Computed values

r²SCAN predicts that Hg₄SSe₂Te (P4̄m2) has a cell volume per atom of 30.2 Å³/atom.

PBEsol predicts that CoPt2Cu3 (Pmmm) (+1.5% biaxial strain in the (001) plane, other dimensions held) has a DOS within ~0.2 eV of EF of 0.740 states/eV per atom, a spin polarisation near the Fermi level of -48.94 %, a maximum local spin moment of 1.899 Bohr magnetons, an element-resolved orbital moment for the most magnetic element of 0.027 Bohr magnetons, an energy relative to the unstrained structure of 7.742 meV atom⁻¹ and a mean in-plane stress σ∥ (positive = tensile) of 6.599 GPa.

HSE06 gives CuInGa₄Se₈ (P4̄2m) (remark: doubtful: it includes the strain energy of another functional's geometry) a heat of formation of -0.66 eV per atom.

PET-MAD-S 1.6+D3(BJ) (machine-learned potential) gives tin(II) oxide (Pmn2₁) a cell volume per atom of 19.3 Å³/atom. Experimentally, SnO (P4/nmm) has a volume of 17.46 Å³/atom (diffraction).

HSE06 predicts that MgMnCuPt (F4̄3m) (remark: not the ground state) has a lowest zone-centre optic mode frequency (negative when imaginary) of 100.9 cm⁻¹.

HSE06 predicts that Pd₇Al (Fm3̄m) has a cell volume per atom of 14.7 Å³/atom.

MACE-MPA-0 (machine-learned potential) predicts that Ag₄Cd₂Si₂SeSTe₆ (P1) has a cell volume per atom of 30.6 Å³/atom.

LDA gives ZnMoF₆ (P4/mmm) (ordered P4/mmm structure with 33% unlike-atom pairs) (remark: doubtful: it includes the strain energy of another functional's geometry) a total energy with respect to the Fm3̄m-ordered phase of 151.5 meV atom⁻¹.

rSCAN gives Mg₂SeS (Pmc2₁) a computed minimum direct band gap of 3.648 eV.

TASK gives Pb₂HfSnO₆ (P4/mmm) a computed energy gap of 3.84 eV.

HSE06+D3(BJ) gives BiAs7S12 (Pm) (+1.6% biaxial strain in the (010) plane) a computed energy gap of 1.60 eV.

PBEsol+D3 predicts that GaAl₄N₅ (I4̄) (+3% uniaxial strain parallel to [110]) has a computed energy gap of 3.07 eV.

PBEsol predicts that Y₂ScAlO₆ (R3̄) has a strong-absorption edge at α = 10 × 10⁴ cm⁻¹ of 5.198 eV, a spectral reflectance at 589 nm of 14.25 %, an index of refraction n for 589 nm light of 2.213, a k (589 nm) of 0.000, an index of refraction n for 193 nm light of 2.820 and a k (193 nm) of 0.998.

PBEsol+SOC gives Li3CrH6 (C2/m) a maximum local spin moment of 2.822 Bohr magnetons and a maximum absolute site-resolved orbital moment m_orb of 0.014 Bohr magnetons.

GW (G0W0@r2SCAN) predicts that Cd₃Ga₃Si₂SbO₁₄ (P321) has a computed energy gap of 4.19 eV.

SevenNet-l3i5 (machine-learned potential) predicts that magnesium metaniobate (P3̄1m) has an elastic constant C44 of 43.05 GPa, a Poisson's ratio (Voigt–Reuss–Hill average) of 0.294, a longitudinal acoustic velocity (polycrystalline average) of 6.383 km/s, a polycrystalline transverse sound velocity of 3.449 km/s and a θD from the mean sound velocity of 498.2 K.

optB88-vdW predicts that TiPtGe₂ (Pmc2₁) has a cell volume per atom of 17.2 Å³/atom.

r²SCAN predicts that AgAl₂S₄ (P4̄2m) ((001)-plane biaxial strain: +1%) has a lattice constant a of 5.106 Å, a c-axis lattice parameter of 5.973 Å, a ρ of 3.093 g cm⁻³, a mean nearest-neighbor separation of 2.302 Å, a shortest Ag nearest-neighbour distance of 2.508 Å and a maximum distance from Ag to its first-shell neighbors of 2.508 Å.

MEAM (force field) gives Fe₄Ni₅ (I4/mmm) a lowest zone-centre optic mode frequency (negative when imaginary) of 164.8 cm⁻¹.

r²SCAN gives Sc2BiS (R-3m) a DOS within ~0.2 eV of EF of 0.497 states/eV per atom and a ⟨vF⟩ of 4.493 10⁵ m/s.

rMS-RPBEl gives alpha-cristobalite SiO2 (P41212) a hole effective mass (harmonic mean over directions) of 1.664 mₑ.

HSE06 gives Lu₆TeO₁₂ (R3̄) a computed minimum direct band gap of 4.729 eV.

MS0 predicts that In₃PbBi (P2₁/m) has a cell volume per atom of 28.3 Å³/atom.

MACE-MPA-0 (machine-learned potential) predicts that V7Mn (I4/mmm) has a Voigt–Reuss–Hill shear modulus of 58.61 GPa, a polycrystalline Young's modulus (Hill) of 160.4 GPa, an elastic constant C11 of 273.4 GPa, an elastic constant C12 of 190.8 GPa, an elastic constant C13 of 141.4 GPa and an elastic constant C33 of 335.0 GPa.